Computed values

KBiS2 (R-3m) was studied in DFT-r2SCAN, where its net spin moment equals 0.0 μ_B/atom.

Within DFT-r2SCAN, B20 MnSi (P213) is found to have a Wulff shape elongation of 1, a flatness of the minimum-surface-energy crystal shape of 1, a Wulff area fraction of the main facet family of 51 %, an average surface energy of the equilibrium crystal shape of 1.871 J/m2, a formation energy ΔE<sub>f</sub> for a 5 nm crystallite of -0.160 eV atom⁻¹ and a Wulff shape sphericity Ψ of 0.96.

Within r²SCAN+rVV10, MgHg3Te4 (P-43m) is found to have a ρ of 6.86 g/cm^3, an energy relative to the most stable decomposition products of 13 meV atom⁻¹ and a crystal binding energy relative to isolated atoms of 2.12 eV atom⁻¹.

MgCd<sub>3</sub>S<sub>4</sub> (#215) was studied in DFT-r2SCAN, where its formation energy equals -1.0 eV atom⁻¹.

CoZn<sub>15</sub>Sn<sub>16</sub>Sb<sub>16</sub>As<sub>16</sub> (#1) was studied in r²SCAN+rVV10, where its bulk modulus B equals 57 GPa.

Within a hydrogen-like model (on r²SCAN+rVV10's band mass), an interstitial H atom in tellurium disulfide (TeS<sub>2</sub>) (#166) (remark: a hydrogen-like estimate) is found to have an ionization energy of the deepest defect level, measured from the nearer band edge of 0.00 eV and a donor CTL below the CB minimum of 0.00 eV.

Within G0W0 with spin-orbit coupling, zinc-blende cadmium sulphide is found to have a theoretical bandgap energy of 2.3 eV. In the lab, it shows a band gap of 2.5 eV.

Within r²SCAN+U, nickel orthotellurate (Ni<sub>3</sub>TeO<sub>6</sub>) (#146) is found to have a ρ of 6.36 g/cm^3.

Within r²SCAN+rVV10, LaAuTl<sub>2</sub> (#139) is found to have a rigidity modulus of 19 GPa and a Young modulus of 53 GPa.

An interstitial Br atom in SrPr<sub>4</sub>Sn<sub>15</sub> (#123) was studied in DFT-r2SCAN (remark: with one Sn atom pushed out of its site, with the framework broken), where its binding energy of a single interstitial Br atom equals 0.79 eV.

A (10-10)-oriented surface of Cs<sub>3</sub>Mo<sub>15</sub>Te<sub>17</sub> (#176) was studied in DFT-r2SCAN, where its E<sub>ad</sub> of H using r²SCAN equals 0.22 eV, its E<sub>ad</sub> of S using r²SCAN equals -0.08 eV and its E<sub>ads</sub>(H) − E<sub>ads</sub>(S) (r2SCAN) equals 0.30 eV.

Pt<sub>7</sub>SnSb<sub>2</sub> (#139) was studied in DFT-r2SCAN, where its theoretical bandgap energy equals 0.0 eV.

Within DFT-r2SCAN, a dilute Cl impurity in Nb<sub>4</sub>AlC<sub>2</sub> (#63) is found to have an enthalpy of solution of Cl substituting for C of 1.34 eV, a ΔH<sub>sol</sub>(Cl on C site) at saturation of 3.51 eV and a relaxation volume of Cl on the C site of 9.8 Å³.

Y<sub>17</sub>Zr<sub>6</sub>TiO<sub>36</sub> (#1) was studied in r²SCANh, where its formation energy equals -3.7 eV atom⁻¹.

Within DFT-r2SCAN, Ga<sub>4</sub>SnO<sub>8</sub> (#12) is found to have a formation energy of -2.0 eV atom⁻¹.

SiSe (C2/m) was studied in DFT-HSE06, where its theoretical direct band gap equals 0.66 eV.

Ga27As26N (P1) was studied in DFT-r2SCAN, where its ρ equals 5.33 g/cm^3, its energy relative to the most stable decomposition products equals 28 meV atom⁻¹ and its crystal binding energy relative to isolated atoms equals 3.32 eV atom⁻¹.

Within DFT-r2SCAN, a (021)-oriented surface of Ti<sub>2</sub>Ge<sub>3</sub> (#64) is found to have a surface energy σ of 1.4 J/m2.

Within DFT-r2SCAN, Ag<sub>2</sub>IrO<sub>4</sub> (#10) is found to have a net spin moment of 0.1 μ_B/atom.

wolframite-type scandium niobate (#13) (gap: G0W0, wavelength: 589, thickness: 500) was studied in G₀W₀@r²SCAN, where its theoretical G0W0 band gap used for the scissor correction of the spectrum equals 5.57 eV. Experimentally, ScNbO4 (P2/c) has a band gap of 4.8 eV (monoclinic wolframite-type, powder, UV-vis diffuse reflectance).

Ba<sub>2</sub>Cd<sub>2</sub>(PO<sub>4</sub>)<sub>2</sub>(SeO<sub>3</sub>) (#14) was studied in an estimate of Ce³⁺'s light (r²SCAN+U ΔSCF and a learned potential's force constants), where its estimated Stokes shift of the Ce³⁺ emission equals 0.49 eV and its estimated bandwidth of each component of the Ce³⁺ emission doublet at 300 K equals 276 meV.

27R-silicon carbide was studied in DFT-r2SCAN, where its formation energy equals -0.3 eV atom⁻¹. As measured, SiC (phase not stated) has a formation enthalpy of -15 kcal/mol (298 K).

NaCd (#227) was studied in DFT-r2SCAN, where its V/N equals 24 A^3/atom.

B27 iron monoboride (double counting: fixed, kelvin: 600) was studied in r²SCAN+DMFT at 600 K with a fixed double counting, where its magnetic-ion contribution to the states at the poorer edge of the DMFT gap (0 if there is no gap or a wide band sets it) equals 0.00 %.